KHAs2O6 (P21/c): theory against experiment

Volume
- calculated, r2SCAN: 13.44 Å³/atom
- calculated, PET-OMat-S (machine-learned potential): 14.22 Å³/atom
- calculated, PBE: 14.24 Å³/atom
- experiment: 13.29 Å³/atom (293 K, diffraction)